compound	space group	case	method	average volume per atom [Å3/atom]	lab value
orthorhombic HCoO2	#63	-	LDA	7.3	HCoO2 (P63/mmc): volume 7.77 Å³/atom (diffraction)
LiAlS2	P3m1	-	MACE-MPA-0 (machine-learned potential)	20.1	-
tetragonal Ta2NbC3	#139	-	PBE	11.2	-
orthorhombic TiRu3Al6	#38	biaxial ε∥ = +2%, (010) plane	r²SCAN	14.5	-
ZrGa2-type TiAl2	-	under uniaxial strain of +2.25% in the [001] direction	MEAM (force field)	16.6	unstrained TiAl2 (Cmmm): volume 16.09 Å³/atom (diffraction)
TaMo2ReS8	Pmm2	-	PBE+D3(BJ)	17.5	-
Si2N2O	Cmc21	+2.4% biaxial strain in the (010) plane	PBEsol	12.4	unstrained Si2N2O (Cmc21): volume 11.76 Å³/atom (diffraction)
trigonal Ga2AlAs3	#156	biaxial ε∥ = -2.4%, (10-10) plane	GFN1-xTB (tight binding)	22.5	-
hexagonal HfC (hafnium carbide)	#186	-	PBEsol	14.2	-
monoclinic Sn4GeSi7	#6	-	PBEsol	24.5	-
rhombohedral GaAlO3	#161	biaxial ε∥ = +0.5%, (0001) plane	PET-MAD-S 1.6 (machine-learned potential)	9.1	-
NiZnSn2	P-3m1	at 7.5 GPa	LDA	16.9	-
monoclinic W3Ge2Si4	#8	-	PBE	14.2	-
rhombohedral NiAg	#166	-	PBEsol	13.6	-
C14 HfCr2	-	-	WC	14.4	-
hexagonal cadmium selenide	-	under uniaxial strain of +3% in the [0001] direction	PBEsol	28.6	unstrained CdSe (P63mc): volume 28.05 Å³/atom (diffraction)